{"formula": "As4Fe", "sg": "#12", "case": "(001)-oriented surface, film thickness 4.6 Å", "xc": "DFT-PBEsol", "total magnetic moment per atom [μ_B/atom]": 0.19}
{"formula": "orthorhombic CaGe2O5", "case": "Bi incorporated on the Ca sublattice (BiCa), 1 out of 4", "xc": "DFT-PBEsol", "energy of substitution [eV]": 6.21}
{"formula": "CuC2NH2Br", "sg": "P-1", "case": "sheet, 1 layer", "xc": "DFT-PBEsol", "ionization potential [eV]": 4.40}
{"formula": "tetragonal CaO3Ti", "measured": "volume 11.76 Å³/atom (298 K, diffraction)", "xc": "DFT-PBEsol", "average volume per atom [Å³ per atom]": 11.1}
{"formula": "AgCl2K5O2", "sg": "#65", "case": "neutral vacant K site (VK) (13-fold site), 30-atom supercell, elemental reference states", "xc": "mBEEF", "remark": "doubtful: it includes the strain energy of another functional's geometry", "E_f [eV]": 2.42}
{"formula": "BaHf3O9Sr2", "sg": "#123", "case": "neutral vacant Hf site (VHf) (site 2 of 2), 30-atom supercell, elemental reference states", "xc": "DFT-HSE06", "remark": "doubtful: it includes the strain energy of another functional's geometry", "E_f [eV]": 19.77}
{"formula": "Al4As4GaP", "sg": "#44", "xc": "DFT-HSE06", "E_form [eV per atom]": -0.61}
{"formula": "Pd4SiSr", "sg": "#51", "case": "Y incorporated on the Sr sublattice (YSr), 1 out of 4", "xc": "MACE-MPA-0 (machine-learned potential)", "energy of substitution [eV]": -0.88}
{"formula": "As2Na2Th", "sg": "#164", "case": "(10-11)-oriented surface, film thickness 6.9 Å", "xc": "DFT-HSE06", "theoretical Eg [eV]": 0.78}
{"formula": "As3Y2Zr", "sg": "#139", "case": "(110)-oriented surface, film thickness 11.3 Å", "xc": "DFT-r2SCAN", "avg. NN distance rNN [Å]": 2.758, "film thickness (nucleus to nucleus) [Å]": 8.868, "shortest interatomic distance d_min [Å]": 2.594}
{"formula": "Ag3PS4", "sg": "Pmn21", "case": "Mg substituting for P, 1 in 4", "xc": "DFT-r2SCAN", "a-axis length [Å]": 7.706, "unit-cell parameter b [Å]": 6.787, "unit-cell parameter c [Å]": 6.667, "average distance from the dopant site to its 4 nearest neighbors [Å]": 2.404, "lattice volume change on a per-atom basis [%]": 1.520}
{"formula": "Hf4Sb2VZr2", "sg": "#38", "xc": "DFT-r2SCAN", "average volume per atom [Å³ per atom]": 21.3}